According to HSE06+BSE, HgB₂C₈N₈ (#164) has a binding energy of the lowest zero-momentum exciton of 1.963 eV and a RI at 589 nm (incl. excitons) of 1.652.
At the vdW-DF level, NiFe₃O₆ (#65) (remark: not the ground state; doubtful: the cell isn't fully relaxed) shows a D(E) averaged from about 0.2 eV below to about 0.2 eV above E_F of 0.950 states/eV per atom, a spin polarization around the Fermi energy of -78.09 % and a maximum spin magnetic moment on a single atom of 2.520 Bohr magnetons.
At the PBEsol+D3(BJ) level, ordered GaTe₀.₆₂₅Se₀.₃₇₅ (#6) (Pm order with 47% unlike pairs) (remark: doubtful: it includes the strain energy of another functional's geometry) shows a ΔE_f of -0.34 eV atom⁻¹.
At the r2SCAN level, Ni₂Cu₄Al₇Sn (#6) shows a theoretical bandgap energy of 0.00 eV.
According to LDA, Co₃Ge₂S₂ (#166) has a net magnetic moment μ of 0.06 Bohr magnetons per atom.
According to MS-PBEl, Cu₃Al₅ (#47) has a theoretical bandgap energy of 0.00 eV.
At the HSE06 level, orthorhombic MgSiN2 (Pna21) (+1.6% uniaxial strain along [001]) shows a mean atomic volume of 10.7 A^3/atom.
According to LAK, SrGa2 (P6/mmm) has a D(E) averaged from about 0.2 eV below to about 0.2 eV above E_F of 0.414 states/eV per atom and an average band velocity magnitude at E_F of 5.749 10⁵ m/s.
According to SCAN0, chloranil (C₆Cl₄O₂) (+1.5% biaxial strain in the (001) plane) has a theoretical bandgap energy of 3.46 eV.
At the r2SCAN level, TiNb₃Co₇Cu (#160) shows a D(E) averaged from about 0.4 eV below to about 0.4 eV above E_F of 1.315 states/eV per atom.
According to LC-ωPBE, Cd₄OS₃ (#31) (-3% uniaxial strain along [100]) has a theoretical minimum direct energy gap of 6.629 eV.
According to r2SCAN, Ba₂RuMgN (#123) has a K_0 of 52 GPa.
At the SevenNet-l3i5 (machine-learned potential) level, ordered Ba₀.₂₅Ca₀.₇₅O (#221) (on the lattice of SrCa3O4) shows a K_0 of 124 GPa.
According to PET-OMat-S (machine-learned potential), Mn₂NiGe (#123) has an isotropic shear modulus μ (Hill approximation) of 65.36 GPa, a Young's modulus E in the Hill approximation of 166.0 GPa, a c11 of 153.8 GPa, a c12 of 102.8 GPa, a c13 of 88.50 GPa and a c33 of 226.0 GPa.
At the mBJ level, hafnium silicate (HfSiO₄) (#65) (+2.4% biaxial strain in the (010) plane, other dimensions held) shows a directionally averaged hole effective mass (harmonic mean) of 1.931 mₑ.
According to HSE06+D3, Te₂Se (#160) (+1.2% biaxial strain in the (0001) plane) has a mean atomic volume of 31.2 A^3/atom.
At the r2SCAN level, ordered Ga₀.₈Al₀.₂P₀.₄As₀.₆ (#44) shows a K_0 of 79 GPa.
According to r2SCAN, Cr₂B₃ (#63) has an a of 2.913 Å, a unit-cell parameter b of 18.11 Å, a c-axis lattice parameter of 2.936 Å, a calculated density of 5.850 g/cc, a mean NN distance of 1.906 Å and a shortest B–X distance (X in the first shell) of 1.700 Å. Measurements on it find a = 3.018, b = 18.13, c = 2.951 Å (powder, X-ray diffraction, on the paper's own axes) and a density of 5.6 g/cm³ (theoretical density).
According to rev-vdW-DF2, H₂InCl₅ (#1) has a mean atomic volume of 23.7 A^3/atom.
At the PET-OMat-S (machine-learned potential) level, vanadium disilicide (VSi₂) (#139) shows a K_0 of 168 GPa. In experiments on VSi2 (P6222), the bulk modulus is 167.2 GPa (single crystal, Hill average of measured single-crystal elastic constants).
At the PBEsol level, Pt₂NiAgCo₈ (#10) shows a net magnetic moment μ of 1.25 Bohr magnetons per atom.
At the PBEsol level, ScPt₂Ga (#63) shows a mean atomic volume of 16.2 A^3/atom.
According to HSE06, La2MnO4 (Fmmm) has a theoretical bandgap energy of 0.00 eV.
According to PET-OMat-S (machine-learned potential), TiTa2CrN4 (R3m) has an isotropic shear modulus μ (Hill approximation) of 95.94 GPa, a Young's modulus E in the Hill approximation of 254.2 GPa, a c11 of 353.8 GPa, a c12 of 130.0 GPa, a c13 of 221.1 GPa and a c33 of 344.0 GPa.